| Compound | Symmetry | Case | Functional | Remark | Calculated electronic band gap [eV] | expt. |
|---|---|---|---|---|---|---|
| zinc-blende ZnS | F-43m | +2% uniaxial strain along [001], other dimensions held | r2SCAN+D4 | - | 2.64 | unstrained ZnS (zinc-blende, F-43m): band gap 3.67 eV (298 K, direct, optical absorption) |
| MgZnSeS | Pna21 | - | revPBE0 | - | 4.18 | - |
| LaScC | Pmmn | - | HSE12s | - | 0.00 | - |
| SnSi4C5 | Imm2 | - | GGA-PBEsol | - | 0.81 | - |
| H3F2 | P1 | at 6 GPa | DD-r2SCANH | - | 14.78 | - |
| HgCd4SSe4 | R3m | - | optB88-vdW | doubtful: the gap is so narrow that the bands may be crossed or inverted | 0.08 | - |
| Cd2MnI2Cl4 | C2/m | - | DSH | - | 4.73 | - |
| MnFeB2 | Amm2 | - | HSE06 hybrid DFT | - | 0.00 | - |
| RbNaAu2SeS | Amm2 | - | PBE0 | - | 3.11 | - |
| HfTi2FeOs2Al6 | Imm2 | - | GGA-PBEsol | - | 0.30 | - |
| Sb4S5 | P21 | at 3 GPa | vdW-DF2 | - | 1.04 | - |
| cubic magnesium dioxide | - | -1.5% uniaxial strain along [001] | mBJ | - | 6.86 | MgO2 (Pa-3): optical gap 4.41 eV (nanostructure, UV-Vis absorption) |
| ZrTiPt2Si2 | P-4m2 | - | sX-LDA | - | 1.17 | - |
| Ti3S5Se | Cm | - | PBEsol+DMFT | - | 0.00 | - |
| Y3Te2Se | P-3m1 | - | GGA-PBEsol | - | 0.00 | - |
| BaPtP | P-6m2 | - | r2SCAN meta-GGA | - | 0.00 | BaPtP (P213): band gap 0 eV (a metal, no gap) |
| MgZnO2 | P-4m2 | - | MS2 | - | 1.78 | MgZnO2 (alloy, P63mc): band gap 4.5 eV (film) |
| GaAuBi2 | R3m | at 6 GPa | r2SCAN+D4 | - | 0.00 | - |
| BaAs2Sb | C2/m | - | HSE06 hybrid DFT | - | 0.69 | - |
| Hf3Si | Pm-3m | - | rSCAN | - | 0.00 | - |
| Nb3WB4 | Cm | - | HISS | - | 0.00 | - |
| TiRh | Cmmm | - | optB88-vdW | - | 0.00 | TiRh (phase not stated): band gap 0 eV (a metal, no gap) |
| Pb4Cd2S3Se3 | C2/m | +2.25% uniaxial strain along [010] | r2SCAN meta-GGA | - | 0.66 | - |
| TiAuB | Cmcm | on the lattice of TiCuB | r2SCAN meta-GGA | - | 0.00 | - |
| SiSeSF5 | Cm | - | DFT-LDA | - | 0.00 | - |
| La6Cu3Ni | Amm2 | +1% uniaxial strain along [010], other dimensions held | vdW-DF3-opt2 | - | 0.00 | - |
| Sr3Ag2Mg2P4 | P-3m1 | - | TASK | - | 0.99 | - |
| LaYSn2 | Amm2 | - | HSE06 hybrid DFT | - | 0.00 | - |
| GaAlBAs3 | P3m1 | at 7.5 GPa | r2SCAN+D3(BJ) | - | 0.79 | - |
| Bi2Se3 | P-421c | - | HSE06 hybrid DFT | - | 1.44 | Bi2Se3 (tetradymite, R-3m): band gap 0.27 eV (298 K) |
| Al2BP3 | Imm2 | +2.25% biaxial strain in the (001) plane, other dimensions held | HSE06 hybrid DFT | - | 1.64 | - |
| SnGe | P3m1 | - | HSE12s | - | 0.00 | - |